Simulation summary

LiNb2Ir2Al2 [P-4m2]; r²SCAN; formation energy -0.7 eV per atom
EuFe2Os2B4 [P-4]; GGA-PBE; net magnetic moment 0.5 μB per atom
TmNi2B2 [C2/c], no spin; GGA-PBE (remark: 4f levels left out); computed band gap 0.0 eV
Cs2Cu3ZrF12 [R-3m]; r²SCAN; volume 17 Å³ per atom [experiment: volume 16.79 Å³/atom (292 K, diffraction)]
Na2ThN2 [P-3m1]; HSE06; computed least direct gap 3.17 eV
Cs2SrSn4Se10 [P1]; r2SCAN+rVV10; formation energy -0.8 eV per atom
monoclinic sodium aluminum hexafluoride; r2SCAN+rVV10; formation energy -3.5 eV per atom [experiment: formation enthalpy -3312 kJ/mol (298 K, Kubaschewski's thermochemical tables)]
KHgClF2 [Pm]; r²SCAN; shear modulus 10 GPa; Young's modulus 26 GPa
Cs4Cr6S7 [Amm2]; r2SCAN+rVV10; net magnetic moment 0.0 μB per atom
Os3Sb2As4 [P21/c]; r²SCAN; formation energy -0.2 eV per atom
Ti5O7Cl6 [C2]; r²SCAN; net magnetic moment 0.0 μB per atom
LiBa4AsSe3 [P63/mmc]; r²SCAN; net magnetic moment 0.0 μB per atom
CdInGaTe4 [I-4]; r2SCAN+rVV10; net magnetic moment 0.0 μB per atom
Sc2ZrAs2Se2 [P21/m]; r²SCAN; volume 23 Å³ per atom
Ca2Yb2Sb2O [I4/mmm]; r2SCAN+rVV10; density 6.61 g/cm³; cohesive energy 4.31 eV/atom; states at Fermi level 0.123 per eV per atom
CuFeF5 [C2/m]; r2SCAN+U; computed least direct gap 2.20 eV
NaNi3O6 [C2/m]; PET-OMat, harmonic (on a structure that the potential relaxed and DFT didn't); lowest optical phonon at Γ (negative if imaginary) by a learned potential 47 cm⁻¹; highest phonon at Γ without the LO shift by a learned potential 630 cm⁻¹; lowest phonon among the waves that double the cell (negative if imaginary) by a learned potential 17 cm⁻¹; most imaginary phonon (negative, or 0 if there is none) by a learned potential 0 cm⁻¹; top of the phonon spectrum by a learned potential 641 cm⁻¹; mean phonon frequency by a learned potential 398 cm⁻¹
K2CSe3 [C2/c]; r²SCAN; net magnetic moment 0.0 μB per atom
Sr2Cu2CoO2S2 [I4/mmm]; r²SCAN; density 5.42 g/cm³; energy above competing phases 74 meV/atom; cohesive energy 4.63 eV/atom
CuBS3 [Cc]; HSE06; computed least direct gap 1.59 eV
SrSm2BeO5 [P2221]; HSE06; volume 12 Å³ per atom
U11N9 [C2/m]; r²SCAN; volume 15 Å³ per atom
Eu2Pd4CuAu [P4/mmm]; r²SCAN; formation energy -0.5 eV per atom
KV3O6 [P-1]; r2SCAN+U; density 3.34 g/cm³